Calculations on AlCr12Rh7O48 (R3, rhombohedral) with r²SCAN+U with independent particles and r²SCAN+U's gap, where absorption reaches 1 per μm yield a photon energy at which absorption reaches 1 per μm of 1.20 eV.

Calculations on SrZn2F6 (P-31m, trigonal) with r²SCAN yield a formation energy of -3.1 eV/atom.

When W0.5Mo0.5S2 (alloy, P63/mmc) is measured, the band gap is 1.4 eV (photoluminescence at ambient conditions). With HSE, we obtain for ordered W0.5Mo0.5S2 (P-3m1, trigonal) a calculated band gap of 1.3 eV.

With r²SCAN, we obtain for Ba4SrGe2N6 (Cc, monoclinic) a density of 5.63 g/cm³, an energy above competing phases of -7 meV/atom and a cohesive energy of 4.32 eV/atom.

With Boltzmann equation in the hybrid HSE06, we obtain for Be5Si2N6 (C222, orthorhombic) (temperature: 300) a mean lattice thermal conductivity in HSE06 at 300 K of 109.3 W/(m K), a lattice thermal conductivity in its worst direction at 300 K by the Boltzmann equation in HSE06 of 101.52 W/(m K), a ratio of the best direction's lattice thermal conductivity to the worst's at 300 K by the Boltzmann equation in HSE06 of 1.19, a mean width of the phonons, as a share of their frequency, at 300 K by the Boltzmann equation in HSE06 of 0.26 % and a share of the lattice thermal conductivity that is tunnelling between modes at 300 K by the Boltzmann equation in HSE06 of 0.27 %.

With HSE, we obtain for Ti3GeO8 (P-4m2, tetragonal) a formation energy of -2.8 eV/atom.

Calculations on Tm3Os (Pnma) with r²SCAN (remark: 4f moments left out) yield a net magnetic moment of 0.0 μB/atom.

With strained cells' stresses (r²SCAN), we obtain for Ag2PdO3 (R32, rhombohedral) (temperature: 900, bands: hse06, carriers: electrons, doping: 19) a longitudinal modulus, as AMSET was given it of 156 GPa.

With r²SCAN+rVV10, we obtain for Hg3MoO4 (P2/c, monoclinic) a lowest optical vibration at Γ of 6 cm⁻¹ and a highest vibration at Γ, with the longitudinal shift of 894 cm⁻¹.

Calculations on Ba4HfBi4 (P-43n, cubic) with HSE yield a calculated band gap of 1.4 eV.

With r²SCAN+rVV10, for the best-conducting or the mean polarisation, we obtain for LiLaSnBi (P4/nmm) (remark: above a zero of ε1 at 1.72 eV that is too damped to count) an energy of the lowest plasmon for the best-conducting or the mean polarisation of 12.93 eV.

With r²SCAN+U, we obtain for Tl2CuAsO4 (P2_1/c, monoclinic) a net magnetic moment of 0.0 μB/atom.

Calculations on Pd5Ag3Au4 (Pmm2, orthorhombic) with Ziman's formula (on r²SCAN's electron-phonon coupling, with PBEsol's spin-orbit correction) yield a rise of the phonon-limited resistivity with temperature at 300 K in r2SCAN, with any correction for spin-orbit coupling of 0.350 % per K.

Measurements on AgInS2 (chalcopyrite, I-42d) find a bulk modulus of 54.1 GPa. Calculations on AgInS2 (P3m1, trigonal) with r²SCAN yield a bulk modulus of 71 GPa.

Calculations on InAl4Sb5 (I-4) with r²SCAN+rVV10 yield a density of 4.58 g/cm³, an energy above competing phases of 0 meV/atom and a cohesive energy of 3.39 eV/atom.

Calculations on LuScPt2Sb2 (P-4m2, tetragonal) with r²SCAN yield a bulk modulus of 119 GPa.

With a learned potential, on a structure that the potential relaxed and DFT didn't, we obtain for Sc3SiO (Pm-3m, cubic) a volume by a learned potential, on a structure that it relaxed and DFT didn't of 15.74 Å³ per atom, a formation energy by a learned potential, on a structure that it relaxed and DFT didn't of -1.538 eV per atom and an energy above rivals by a learned potential, on a structure that it relaxed and DFT didn't of 204 meV per atom.

With r²SCAN, we obtain for MgTi2TaN4 (P4/mmm, tetragonal) a formation energy of -1.6 eV/atom.

Calculations on MgCoMnF6 (P4_2nm, tetragonal) (temperature: 300) with Boltzmann equation in r²SCAN+U yield a mean width of the phonons, as a share of their frequency, at 300 K by the Boltzmann equation in r2SCAN+U of 2.30 % and a share of the lattice thermal conductivity that is tunnelling between modes at 300 K by the Boltzmann equation in r2SCAN+U of 9.72 %.

With r²SCAN, we obtain for Ca3SnBr3 (Pm-3m, cubic) a volume of 33 Å³/atom.

Calculations on the Pb2WO5(20-1) surface (C2/m, monoclinic) with r²SCAN+U yield a surface energy of 0.4 J/m2.

With an optimally tuned hybrid with spin-orbit coupling, we obtain for dolomite-type BaTi(BO3)2 a calculated band gap of 5.4 eV.

With r²SCAN with the gap of HSE06, with independent particles, we obtain for LiBeSb (P6_3mc, hexagonal) a highest principal refractive index at 1550 nm of 3.48.

Calculations on CuBe2CoO4 (P-3m1, trigonal) (temperature: 300) with HSE yield a lattice thermal conductivity along c at 300 K by the Boltzmann equation in HSE06 of 62.89 W/(m K).